Within GGA-PBEsol, CoV intermetallic (space group Pm-3m, No. 221) (+1% strain along [110], no Poisson relaxation) is found to have a net magnetic moment μ of 0.9 μB/atom. Within HSE, Ag2InBS4 (space group I-4, No. 82) is found to have a calculated min. direct gap of 2.450 eV. Within GGA-PBEsol, Cs4Ge2Cl4IBr3 (space group Amm2) is found to have a conduction-band effective mass of 0.25 m_e. Within r²SCAN, the niobium tungsten sulfide NbW2S6 (space group Cm, No. 8) is found to have a calculated band gap Eg of 0.0 eV. Within MACE-MPA-0+D3(BJ) (machine-learned potential), BiBr2I (space group C2/m) is found to have a G_VRH of 4.74 GPa, an aggregate Young's modulus Y (VRH) of 12.14 GPa and a polycrystalline Poisson's ratio ν (Hill average) of 0.282. Within r²SCAN, Hg6Se5Te (space group P-3m1, No. 164) (using the Sn6Se5Te cell parameters) (remark: doubtful) is found to have a mean density of states in a window of roughly ±0.4 eV centred on EF of 0.452 states/eV per atom. FeCo6Pd (space group Pmm2) was studied in MACE-MPA-0 (machine-learned potential), where its E_f equals 0.0 eV per atom. As measured, unstrained In3GaAs4 (alloy, F-43m) has a band gap of 0.57 eV (13 K, photoluminescence). Within CAM-B3LYP, famatinite-type In3GaAs4 (space group I-42m) (-3% uniaxial strain along [001]) is found to have a calculated min. direct gap of 2.528 eV.